Calculated properties

Formula & Symmetry & System & experiment & Functional & Cell volume per atom [Å3/atom] \\
\hline
BaSi2 & P6/mmm & - & volume = 26.87 Å³/atom (diffraction) & rVV10+SOC & 26 \\
NaAgCrO$_{4}$ & I-4, #82 & - & - & HSE06 & 18 \\
SnBi$_{2}$ZrO$_{6}$ & R3, #146 & - & - & HSE06 & 15 \\
Mg$_{4}$Sn$_{3}$GeAs$_{8}$ & P1, #1 & uniaxially strained by +2% along [001] & - & r²SCAN & 27 \\